Calculated properties

compound; symmetry; case; functional; remark; result; expt.
ordered In0.625Al0.375As; Cm; neutral As vacancy defect (site 3 of 8), 32-atom supercell, elemental reference states; PET-OMat-S (machine-learned potential); -; E_f 1.87 eV; -
ordered SbSe1.5S0.5; Cm; -; r²SCAN+D4; doubtful: it includes the strain energy of another functional's geometry; energy relative to the composition-weighted average of SbSe2 and SbS2 in their C2/m forms -2.366 meV atom⁻¹; -
intermetallic YbPd2Pt; P4/mmm; -; DFT (r2SCAN); -; theoretical density 14.26 g cm⁻³; -
ordered Rb0.5K0.5MgBi; P4mm; Ca replacing K, 1/4 substitution; r²SCAN+SOC; -; calculated energy gap between occupied and unoccupied states 0.000 eV; -
magnesium nickel oxide (MgNi4O8); R-3m; Ag replacing Ni (site 2 of 2), 1/8 substitution; DFT (r2SCAN); doubtful: the moment doesn't fit the electron count, so bands are partly filled on this k-mesh; "total spin magnetic moment of the cell 3.818 μ_B; largest on-site spin moment 1.681 μ_B"; -
copper iron cobalt selenide (CuFeCo4Se8); I-4m2; -; DFT (r2SCAN); not the ground state; largest on-site spin moment 3.282 μ_B; -
Cu4InSb; F-43m; Pb substituting for Sb, 1 in 4; r²SCAN+SOC; -; substitution energy 0.05 eV; -
CdHg2ZnS4; P3m1; (11-20) surface, 8.1 Å film; HSEsol; -; electron affinity χ 4.25 eV; -
intermetallic Ti4MoAl3; P4/mmm; Pb replacing Al (site 2 of 3), 1/12 substitution; r²SCAN+SOC; -; N(E) within ~0.4 eV of EF 0.757 states/eV per atom; -
Mg2Pt9Sn; P4/mmm; neutral Pt vacancy (site 3 of 4), 24-atom cell, from the pure elements; vdW-DF-cx; doubtful: it includes the strain energy of another functional's geometry; E_f 2.33 eV; -
tantalum molybdenum sulfide (TaMoS4); Pmma; -; DFT (LDA); -; formation energy -1.16 eV/atom; -
intermetallic CoNiCu2; R3m; (11-20) face, 6.2 Å thick layer; DFT (PBEsol); -; net magnetization 0.59 μ_B/atom; -
barium aluminum germanide (Ba3Al2Ge4); C2/m; -; PET-MAD-S 1.6+D3(BJ) (machine-learned potential); without LO-TO splitting; highest optical phonon frequency at Γ 315 cm-1; -
Ti2MoGe2Si4; C222; (0 0 1) face, 19.6 Å thick layer; DFT (PBEsol); -; N(E) within ~0.2 eV of EF 0.547 states/eV per atom; -
intermetallic MgZnGaAl2; I4mm; In replacing Mg, 1/5 substitution; r²SCAN+SOC; -; N(E) within ~0.4 eV of EF 0.209 states/eV per atom; -
Rb2TeN2; C2/c; neutral Rb vacancy defect, 30-atom supercell, elemental reference states; r²SCAN+rVV10; doubtful: it includes the strain energy of another functional's geometry; E_f 3.11 eV; -
intermetallic Ti5AlSn2; I4/mcm; -; PET-OMat-S (machine-learned potential); -; cell volume per atom 18.1 Å3/atom; -
Pb2CdS3; Immm; (001) surface, 6.1 Å film; hybrid DFT (HSE06); doubtful: it includes the strain energy of another functional's geometry; surface energy σ 0.52 J/m^2; -
calcium magnesium oxide (Ca3MgO4); P4/mmm; neutral Mg-on-Ca antisite (site 2 of 2), 32-atom supercell, elemental reference states; hybrid DFT (HSE06); doubtful: it includes the strain energy of another functional's geometry; E_f 0.75 eV; -
ordered ReS0.5Se0.5Te; -; 2D sheet; MVS; -; E_vac − E_VBM 5.55 eV; -
lithium thallium selenide (LiTlSe2); I-42d; Cd replacing Tl, 1/8 substitution; DFT (r2SCAN); -; "cell length a 5.966 angstrom; lattice parameter c 12.18 angstrom; average of the 4 shortest interatomic distances from the doping site 2.648 angstrom; change in average atomic volume -0.767 %"; -
intermetallic Y3Zn2Ga; P-3m1; -; DFT (PBEsol); without LO-TO splitting; highest optical phonon frequency at Γ 176 cm-1; -
intermetallic MoNi8; I4/mmm; -; MACE-MPA-0 (machine-learned potential); -; "modulus of rigidity (Hill average) 93.78 GPa; E_VRH 245.0 GPa; second-order elastic constant C11 349.1 GPa; second-order elastic constant C12 93.85 GPa; second-order elastic constant C13 175.2 GPa; second-order elastic constant C33 314.1 GPa"; -
intermetallic Mg3YCu3; P63/m; (0001) face, 4.4 Å thick layer; HISS; -; N(E) within ~0.2 eV of EF 0.585 states/eV per atom; -
WRuIr2O8; Cmm2; -; DFT (r2SCAN); -; N(E) within ~0.4 eV of EF 0.445 states/eV per atom; -
GeSi2; P-4m2; neutral Ge-on-Si antisite (site 4 of 5), silicon-rich, 48 atoms/cell; DFT (PBEsol); -; E_f -0.02 eV; -
Ti4AlSiN2; P-6m2; (11-20) surface, 7.4 Å film; DFT (r2SCAN); -; surface energy σ 2.29 J/m^2; -
lead titanium oxide (Pb2Ti3O8); C2/m; (1 1 0) face, 5.3 Å thick layer; GW (G₀W₀@r²SCAN); -; calculated band gap Eg 5.34 eV; -
intermetallic Ca3Pt2Ga9; C2/m; Mg replacing Ca (16-fold site), 1/6 substitution; vdW-DF-C09; doubtful: it includes the strain energy of another functional's geometry; substitution energy 1.94 eV; -
SrGeTeO6; P312; -; MACE-MPA-0 (machine-learned potential); -; cell volume per atom 14.1 Å3/atom; volume = 13.34 Å³/atom (diffraction)
trimagnesium dibismuthide; R-3c; (0001) face, 17.2 Å thick layer; WC; -; E_vac − E_VBM 5.05 eV; -
InGa2P2As; P3m1; -; DFT (r2SCAN); -; "cell length a 4.011 angstrom; lattice parameter c 19.70 angstrom"; -